DFT results

Tl$_{2}$GeBr$_{3}$Cl$_{2}$I (Cm); HSE; effective mass of electrons: 0.46 m_0
Cu$_{2}$AgPTe$_{4}$ (I$\bar{4}$2m); MACE-MPA-0 (machine-learned potential); G$_{VRH}$: 14.64 GPa; polycrystalline Young's modulus (Hill): 39.73 GPa; single-crystal elastic constant C11: 61.59 GPa; single-crystal elastic constant C12: 40.61 GPa; single-crystal elastic constant C13: 38.52 GPa; single-crystal elastic constant C33: 57.81 GPa
VTiO$_{4}$ (Pmc2$_{1}$); SevenNet-0 (machine-learned potential) (remark: without LO-TO splitting); ω$_{max}$(Γ): 916 cm⁻¹
KNaPH (P3m1), +3% uniaxial strain along [11-20]; BEEF-vdW; calculated smallest direct gap: 1.197 eV
GeH$_{3}$Cl (Cmc2$_{1}$), -2% biaxial strain in the (001) plane; HLE17 (remark: doubtful); directionally averaged hole effective mass (harmonic mean): 2.209 m_0
AlAu$_{3}$Mg$_{4}$ (R$\bar{3}$m); HSE (remark: doubtful: it includes the strain energy of another functional's geometry); formation energy per atom: -0.44 eV/atom
D019 Co$_{3}$W, spins ferromagnetic; r²SCAN; magnetic moment: 0.33 Bohr magnetons per atom
SrPbLa2CoTe2O12 (R3); r²SCAN (remark: doubtful: two programs disagree under PBEsol); magnetic moment: 0.16 Bohr magnetons per atom
SnIrCuSe$_{4}$ (Imma); r²SCAN; formation energy per atom: -0.43 eV/atom
TiS$_{2}$ (C2/m); r2SCAN+D3(BJ); formation energy per atom: -1.37 eV/atom; vs observed: TiS2 (hexagonal, P-3m1): formation enthalpy -407.1 kJ/mol (298 K)
La4In5Se13 (Pbam); SevenNet-0 (machine-learned potential); average volume per atom: 27.8 Å³/atom
IrCoMoGe (F$\bar{4}$3m); GGA-PBEsol; single-crystal elastic constant C44: 107.3 GPa; Poisson's ratio from the Hill-averaged bulk and shear moduli: 0.387; polycrystalline P-wave velocity: 5.220 km s⁻¹; speed of sound (shear waves, polycrystal): 2.242 km s⁻¹; Θ$_{D}$ (elastic): 319.4 K
MoIrCo5Al (Amm2), -1% biaxial strain in the (100) plane; GGA-PBEsol; average volume per atom: 11.3 Å³/atom
Ni$_{3}$Te$_{2}$ (Cmcm); r²SCAN; mean density of states in a window of roughly ±0.2 eV centred on E$_{F}$: 0.671 states/eV per atom
NbAs (I4$_{1}$md), +2.25% shear strain between [001] and [110]; HSE; energy difference ΔE with respect to the unstrained lattice: 1.992 meV atom⁻¹; shear stress component: 1.813 GPa
GeF4 (C2/c), +3% biaxial strain in the (010) plane; rVV10; average volume per atom: 14.8 Å³/atom; vs observed: unstrained GeF4 (I-43m): volume 16.50 Å³/atom (diffraction)
RbKP6 (I422); GGA-PBEsol (remark: doubtful); mean high-frequency relative permittivity: 6.237; n$_{∞}$ (orientational average): 2.497
BiSnCsBr$_{6}$ (P$\bar{3}$1c); HSE; calculated band gap: 3.31 eV
NiBaC$_{2}$O$_{6}$ (R$\bar{3}$m); HISS (remark: not the ground state); maximum local spin moment: 1.810 μB
AgSbH6 (I4/mmm); r²SCAN; lattice parameter a: 5.254 Å; length of lattice vector c: 7.443 Å; calculated density: 3.809 g/cc; average nearest-neighbor distance ⟨d$_{NN}$⟩: 1.844 Å
MgNi2Ga (P42/mmc); SOGGA (remark: doubtful); energy per atom referenced to the Fm$\bar{3}$m atomic arrangement: 14.18 meV atom⁻¹
FeCaSrBaO$_{6}$ (P4/nmm); PBEsol+DMFT; largest long-lived d-shell local moment in the paramagnetic state: 2.669 μB; largest instantaneous d-shell moment m$_{inst}$: 2.968 μB
ZnPdCoO$_{4}$ (Imma); HSE; calculated band gap: 0.00 eV
TiHfZrTaSe8 (Cm), at 4 GPa; DFT-LDA; mean density of states in a window of roughly ±0.4 eV centred on E$_{F}$: 0.365 states/eV per atom